We ran GGA-PBE on a substitutional aluminum impurity in white tin (Sn) (3.12% Al) and found that its lattice constant a is 5.913 Å, its lattice constant c is 3.213 Å, its mean distance from the doped site to its 6 nearest neighbours is 2.971 Å and its change in volume per atom is -1.105 %.
When tetragonal Ga₂PSb [P4̄m2] is calculated with GGA-PBE, the lattice constant a is 4.138 Å and the lattice constant c is 5.879 Å.
When substitutional copper on the cadmium site in monoclinic MgCdZn₂O₄ [Pm] (1 in 4) is calculated with GGA-PBE, the lattice constant a is 5.392 Å, the lattice constant b is 3.327 Å, the lattice constant c is 5.846 Å, the mean distance from the doped site to its 4 nearest neighbours is 2.014 Å and the change in volume per atom is -2.232 %.
We ran GGA-PBE on substitutional boron on the silicon site (site 2 of 2) in 4H-SiC (1 in 16) and found that its lattice constant a is 3.070 Å, its lattice constant c is 10.08 Å, its mean distance from the doped site to its 4 nearest neighbours is 1.765 Å and its change in volume per atom is -2.035 %.
In the lab, TlPbI3 (Cmcm) shows a = 4.625, b = 14.885, c = 11.857 Å (diffraction, on the paper's own axes). When orthorhombic TlPbI₃ [Cmcm] is calculated with r²SCAN, the lattice constant a is 4.662 Å, the lattice constant b is 15.23 Å and the lattice constant c is 11.90 Å.
When Br substituting for Cl (site 4 of 8) in MgZn3Cl8 [P1] (1 in 16) is calculated with r²SCAN, the lattice constant a is 6.175 Å, the lattice constant b is 6.522 Å and the mean distance from the doped site to its 2 nearest neighbours is 2.408 Å.
In experiments on Au2O3 (Fdd2), a = 10.52, b = 12.827, c = 3.838 Å (diffraction, on the paper's own axes) and the density is 11.33 g/cm³. We ran GGA-PBEsol on Au2O3 [Fdd2] and found that its lattice constant a is 10.47 Å, its lattice constant b is 12.81 Å, its lattice constant c is 3.910 Å, its density is 11.19 g/cm³, its mean distance to the nearest neighbour is 1.979 Å and its shortest distance between two atoms is 1.959 Å.
We ran DFT-LDA on substitutional antimony on the magnesium site (site 3 of 3) in monoclinic CdMg₅Te₆ [C2] (1 in 15) and found that its lattice constant a is 7.237 Å, its lattice constant b is 4.227 Å, its lattice constant c is 20.55 Å, its mean distance from the doped site to its 6 nearest neighbours is 3.021 Å and its change in volume per atom is 1.265 %.
We ran GGA-PBE on HfSnO4 [Cmmm] and found that its lattice constant a is 6.847 Å, its lattice constant b is 6.897 Å, its lattice constant c is 3.223 Å, its density is 7.883 g/cm³, its mean distance to the nearest neighbour is 2.093 Å and its mean distance from Sn to its 6 nearest neighbours is 2.099 Å.
We ran GGA-PBE on Te substituting for Sb in In3P2Sb [P3m1] (1 in 4) and found that its lattice constant a is 4.387 Å, its lattice constant c is 10.80 Å, its mean distance from the doped site to its 4 nearest neighbours is 2.920 Å and its change in volume per atom is 1.290 %.
When a sheet of Al2GeI2 is calculated with GGA-PBE, the lattice constant a is 3.925 Å and the height between the outermost atoms is 6.558 Å.
When LiBeBO3 (P-1) is measured, a = 4.626, b = 4.686, c = 5.894 Å (293 K, X-ray diffraction, on the paper's own axes). We ran GGA-PBEsol on triclinic LiBeBO₃ [P1̄] and found that its lattice constant a is 4.627 Å, its lattice constant b is 4.683 Å, its lattice constant c is 5.840 Å, its density is 2.445 g/cm³, its mean distance to the nearest neighbour is 1.493 Å and its shortest distance between two atoms is 1.356 Å.
When Ge substituting for Ga (site 2 of 4) in CdGa4As4Se [Cm] (1 in 12) is calculated with GGA-PBE, the lattice constant a is 7.188 Å, the lattice constant b is 4.147 Å, the lattice constant c is 17.12 Å, the mean distance from the doped site to its 4 nearest neighbours is 2.542 Å and the change in volume per atom is 1.146 %.
We ran GGA-PBE on a (101̄0) thin film of Ru (about 12 Å thick) and found that its lattice constant a is 2.719 Å, its lattice constant b is 4.294 Å, its mean distance to the nearest neighbour is 2.636 Å and its height between the outermost atoms is 9.987 Å.
When P substituting for Si (site 2 of 2) in Ge3Si [P3m1] (1 in 8) is calculated with GGA-PBEsol, the lattice constant a is 3.971 Å, the lattice constant c is 12.99 Å, the mean distance from the doped site to its 4 nearest neighbours is 2.433 Å and the change in volume per atom is -0.034 %.
We ran DFT-LDA on substitutional aluminum on the lithium site in cubic LiMg₂Ga [Fm3̄m] (1 in 8) and found that its lattice constant a is 6.548 Å, its mean distance from the doped site to its 8 nearest neighbours is 2.841 Å and its change in volume per atom is 0.858 %.